| Formula | Space group | System | Functional | Remark | Result | experimental value |
|---|---|---|---|---|---|---|
| MgCd3S2Se2 | Cm | - | DFT-PBEsol | - | minimum first-shell coordination distance d_min of S 2.480 Å; longest S–neighbour distance in the first coordination sphere 2.561 Å | - |
| MgHgH3F | Amm2 | - | DFT-PBE | - | mean atomic volume 12.6 Å³/atom | - |
| AlGe2TaO6 | P4/mmm | - | DFT-PBEsol | - | mean atomic volume 11.4 Å³/atom | - |
| Au3TaS2Te2 | Cmm2 | -2.4% biaxial strain in the (010) plane, other dimensions held | DFT-PBE | - | me* 0.25 m₀ | - |
| B1 LiCl | - | +1% biaxial strain in the (110) plane | DFT-PBEsol | - | mean atomic volume 16.4 Å³/atom | unstrained LiCl (Fm-3m): volume = 17.00 Å³/atom (diffraction) |
| MnFePtNi | Pmmm | - | DFT-PBEsol | - | cell parameter a 3.639 Å; lattice parameter b 3.662 Å; c 3.679 Å; D_calc 12.35 g/cm^3; mean nearest-neighbour distance 2.581 Å | - |
| YInSc2Al2N6 | C2 | -1.6% uniaxial strain along [010] | PET-OMAD-S (machine-learned potential) | - | strain energy per atom 3.283 meV/atom; σ_uniaxial (tensile > 0) -5.930 GPa | - |
| InGaP2 | R3m | on the lattice of InGaAs2 | PET-OMAD-S (machine-learned potential) | without LO-TO splitting | maximum zone-center phonon frequency (no LO-TO splitting) 294 1/cm | unstrained InGaP2 (alloy, F-43m): highest zone-centre phonon = 372 cm⁻¹ (infrared transmission) |
| K2As2SnS6 | P-3 | -1.5% uniaxial strain along [11-20] | DFT-PBEsol | - | c 7.237 Å; D_calc 3.246 g/cm^3; mean nearest-neighbour distance 2.460 Å; minimum first-shell coordination distance d_min of S 2.277 Å; longest S–neighbour distance in the first coordination sphere 2.575 Å; mean lateral strain ε_lat 0.476 % | unstrained K2As2SnS6 (P-3): a = 6.717, c = 7.204 Å (293 K, diffraction); unstrained K2As2SnS6 (phase not stated): density = 3.18 g/cm³ (calculated from X-ray cell) |
| β-LuBO3 | - | -1% biaxial strain in the (0001) plane | DFT-r2SCAN | - | me* 0.49 m₀ | - |
| InC | Fm-3m | - | DFT-PBEsol | - | incompressibility 142 GPa | - |
| Na3BiO4 | Cmmm | - | PET-OMat-S (machine-learned potential) | - | lowest zone-center optical phonon frequency (negative if imaginary) 36.12 1/cm | - |